First-principles data

Crystal; Symmetry; System; Method; Remark; Result; experiment
AlCo6Ti; #123; neutral cobalt vacancy (next to 8 Co and 4 Ti), 32 atoms per supercell; DFT (r2SCAN); doubtful; "density of states within about 0.4 eV of the Fermi level 0.697 states/eV per atom; spin polarisation near the Fermi level -60.58 %; net spin moment of the cell 27.85 μB; largest spin moment on one atom 1.608 μB"; -
SnGa4Pd3Ba2; #21; lanthanum replacing barium, 1 of 6 replaced; DFT (r2SCAN); -; density of states within about 0.4 eV of the Fermi level 0.515 states/eV per atom; -
Pb7Se2Te5; P-1; -; PBEsol0; -; "computed widest gap near the Fermi level 1.508 eV; computed gap between filled and empty levels 1.508 eV"; -
orthorhombic FeLuO3; #62; -; hybrid DFT (HSE06); -; largest spin moment on one atom 4.180 μB; FeLuO3 (P63cm): ordered moment 2.84 μB (for Fe, 6 K, neutron diffraction)
Zn5Cd3Se8; #25; neutral zinc antisite on the cadmium site (site 2 of 3), 32-atom cell, μi = μi(pure element); DFT (r2SCAN); -; defect formation energy -0.18 eV; -
GeSiCSn(100) surface; #25; t_film = 16.2 Å; DFT (LDA); doubtful; work function 4.92 eV; -
Al5GaNi6; #65; neutral aluminum vacancy (site 3 of 3), 36-atom cell, μi = μi(pure element); optPBE-vdW; doubtful: it includes the strain energy of another functional's geometry; defect formation energy 2.18 eV; -
YCa4Se5(110) surface; #139; t_film = 11.6 Å; HISS; doubtful: it includes the strain energy of another functional's geometry; surface energy 0.45 J/m²; -